Simulation summary

When PbHfO3 in R3m (-1.5% biaxial strain in the (0001) plane) is calculated with HSE06, the atomic volume is 14.0 A^3/atom. Experimentally, unstrained PbHfO3 (Pbam) has a volume of 13.97 Å³/atom (diffraction). We ran optB86b-vdW on SnBi2Se2Te2 in R3m (+0.8% biaxial strain in the (0001) plane) and found that its atomic volume is 31.3 A^3/atom. When VMoSb4 in Cm is calculated with PBEsol, the atomic volume is 20.6 A^3/atom. When LuWF6 in Fm-3m is calculated with r²SCAN+SOC, the atomic volume is 18.2 A^3/atom. When Li3Au in Fm-3m is calculated with MACE-MPA-0 (machine-learned potential), the atomic volume is 15.6 A^3/atom. In experiments on Li3Au (Fm-3m), the volume is 15.64 Å³/atom (diffraction). We ran LDA on MoSi5C6 in P3m1 and found that its atomic volume is 10.6 A^3/atom. When In3Se2S2 in C2/m is calculated with r²SCAN+D3(BJ), the atomic volume is 23.5 A^3/atom. We ran r²SCAN+D3(BJ)-ATM on Ca2ThS4 in Cmmm (-3% uniaxial strain along [001]) and found that its atomic volume is 26.6 A^3/atom. We ran r2SCAN on WAl4 in I4/m and found that its atomic volume is 15.1 A^3/atom. We ran PET-OMat-S (machine-learned potential) on Ba2AgAuAs2 in P-6m2 and found that its atomic volume is 28.4 A^3/atom. When CdSnS2 in C2/m is calculated with r2SCAN, the atomic volume is 22.4 A^3/atom. We ran r²SCAN+rVV10 on Ca2PtAuN in P4/mmm and found that its atomic volume is 18.9 A^3/atom. When ordered VW0.5Mo0.5 in Fm-3m is calculated with PBEsol, the atomic volume is 14.1 A^3/atom. We ran SevenNet-0 (machine-learned potential) on Zr2Co2NiPd in C2/m and found that its atomic volume is 14.7 A^3/atom. We ran r²SCAN+D3(BJ) on Au2MgSiO4 in C2/m and found that its atomic volume is 11.2 A^3/atom. We ran r²SCAN+rVV10 on Sc3Ru2Au in Cmmm and found that its atomic volume is 16.9 A^3/atom. When BaNiPF in P4/nmm (+0.8% biaxial strain in the (001) plane) is calculated with r2SCAN, the atomic volume is 18.9 A^3/atom. We ran MACE-MPA-0+D3(BJ) (machine-learned potential) on H4SnNCl3 in R3 (at 4.5 GPa) and found that its atomic volume is 16.2 A^3/atom. We ran optB88-vdW on Ag10PtAu in Fmmm and found that its atomic volume is 17.7 A^3/atom. When CdSiN2 in I-42d (-1.2% biaxial strain in the (001) plane) is calculated with SOGGA, the atomic volume is 11.6 A^3/atom. We ran WC on ordered In0.25Ga0.75P in Pm (at 1.5 GPa) and found that its atomic volume is 21.4 A^3/atom. We ran MACE-MPA-0 (machine-learned potential) on GeSi8C in R3m (at 4 GPa) and found that its atomic volume is 18.0 A^3/atom. We ran HSE06 on SrAl2O4 in Pnma (at 10 GPa) and found that its atomic volume is 9.6 A^3/atom. In the lab, SrAl2O4 (P21) at ambient pressure shows a volume of 13.71 Å³/atom (diffraction). When Sr2ZnO3 in Pnma (-1% biaxial strain in the (100) plane) is calculated with MACE-MPA-0 (machine-learned potential), the atomic volume is 15.0 A^3/atom.